formula	space group	case	functional	remark	result	lab value
Sn₂Pb₄SiO₈	I4̄m2, #119	-	LDA	doubtful: it includes the strain energy of another functional's geometry	energy of mixing from Sn6SiO8 and Pb6SiO8 in the F-43m structure -10.80 meV/atom	-
CdAl2Te2Se2	C2	-	PET-OMat-S (machine-learned potential)	without LO-TO splitting	highest zone-center phonon frequency 344 cm⁻¹	-
NaCl-type ThN	-	-	r2SCAN	-	bulk modulus 187 GPa	bulk modulus = 175 GPa (298 K)
Zn₂Sc₂Zr	I4/mmm, #139	-	AM05	-	formation energy -0.16 eV per atom	-
ScCo2Sn	Fm-3m	-1.5% biaxial strain in the (001) plane	r2SCAN+SOC	-	density of states within about 0.2 eV of the Fermi level 0.394 states/eV per atom; largest spin moment on one atom 0.867 μB; largest orbital moment on one atom, in size 0.024 μB	unstrained ScCo2Sn (Fm-3m): ordered moment = 0.55 μB (for Co, magnetization at 5 K)
ordered In₀.₂Al₀.₈P	R3m, #160	+0.5% equibiaxial strain in (0001)	HSE06	-	calculated band gap 1.85 eV	-
CoPdCu₂N	P4/mmm, #123	-3% equibiaxial strain in (001)	PBEsol+DMFT	-	calculated band gap 0.00 eV	-
HfS₂	P6₃mc, #186	-	r2SCAN+rVV10	-	volume 22.6 Å³ per atom	-
SnCdSeTe	Pmc2₁, #26	-	r2SCAN+rVV10	-	formation energy -0.41 eV per atom	-
LiAuMoO₄	I4̄, #82	-	r2SCAN	-	density 5.566 g/cm³; mean distance to the nearest neighbour 1.878 Å; lattice constant a 5.038 Å; lattice constant c 8.554 Å; mean distance from the Au site to its 4 nearest neighbours 2.330 Å	-
half-Heusler TiCoSb	F-43m	+2.4% biaxial strain in the (001) plane	PET-OMAD-S (machine-learned potential)	-	volume 16.9 Å³ per atom	-
Pd₅ZnAs	P4/mmm, #123	-	LDA	-	density of states within about 0.2 eV of the Fermi level 0.403 states/eV per atom	-
Ti₂IrAl₃	R3̄m, #166	-	PBEsol+SOC	-	calculated band gap 0.00 eV	-
Ca₃GeO	Imma, #74	+2.25% biaxial strain parallel to (001), zero out-of-plane strain	MACE-MPA-0+D3(BJ) (machine-learned potential)	without LO-TO splitting	highest zone-center phonon frequency 339 cm⁻¹	-
Li₂RbPSe₂S₂	Fmm2, #42	-	vdW-DF-C09	-	calculated band gap 1.77 eV	-
WC-type NbN	-	+2.4% shear, axes [112̄0] and [0001]	r2SCAN	without LO-TO splitting	highest zone-center phonon frequency 556 cm⁻¹	-
Co₂ZrGe₂	I4/mmm, #139	+1.6% biaxial strain parallel to (110), zero out-of-plane strain	HSE06	-	calculated band gap 0.00 eV	-
ZrTiTe4	P2/m	-3% uniaxial strain along [001]	PBEsol+DMFT	-	largest lasting moment of a d shell in the paramagnet 0.146 μB; largest instantaneous moment of a d shell 1.545 μB; mass enhancement of the quasiparticles 1.095	-
ordered Hf₀.₅Zr₀.₅S₂	P2/m, #10	-2% [010] uniaxial strain	SevenNet-0+D3(BJ) (machine-learned potential)	-	lowest optical phonon at the zone centre (negative if imaginary) 26.13 cm⁻¹	-
CuPS	Pnma	-	vdW-DF3-opt2	-	density of states within about 0.4 eV of the Fermi level 0.102 states/eV per atom	-
ordered In₂S₀.₅Se₂.₅	C2/m, #12	-	PBEsol	-	density of states within about 0.2 eV of the Fermi level 0.103 states/eV per atom	-
Pb₂Sn₂S₃Se	R3̄m, #166	-1.5% [0001] uniaxial strain	r2SCAN	-	energy relative to the unstrained cell 0.990 meV/atom; uniaxial stress, positive in tension -0.799 GPa	-
ordered InP₀.₄As₀.₆	C2, #5	-	r2SCAN+D3(BJ)-ATM	-	hole mass (harmonic mean over directions) 0.083 m_e	-
LaPd₂Au	R3̄m, #166	-	BEEF-vdW	-	volume 21.9 Å³ per atom	-
HfTa₂V₃C₆	P4/mmm, #123	-	HISS	-	calculated band gap 0.00 eV	-
CsNaMg₂Sb₂	P4mm, #99	-	PBEsol	-	bulk modulus 19 GPa	-
VP₂	P6/mmm, #191	-	AM05	-	volume 12.4 Å³ per atom	-
Ni₂Sn₃	P3̄m1, #164	at the lattice parameters of Ni₂In₃	r2SCAN	-	resistivity times mean free path, ρλ (along c) 9.438 10⁻¹⁶ Ω m²	-
ordered Si₀.₆₂₅Ge₀.₃₇₅	P1, #1	-	GFN1-xTB (tight binding)	-	density of states within about 0.2 eV of the Fermi level 0.107 states/eV per atom	-
SiSe₂	Pa3̄, #205	-	r2SCAN	-	volume 19.5 Å³ per atom	SiSe2 (Ibam): volume = 28.28 Å³/atom (diffraction)
Mg₂Zn₄S₃Se₃	P2/m, #10	-	PBEsol	-	volume 17.8 Å³ per atom	-
ordered In₀.₈Al₀.₂N	R3m, #160	-	r2SCAN	without LO-TO splitting	highest zone-center phonon frequency 761 cm⁻¹	-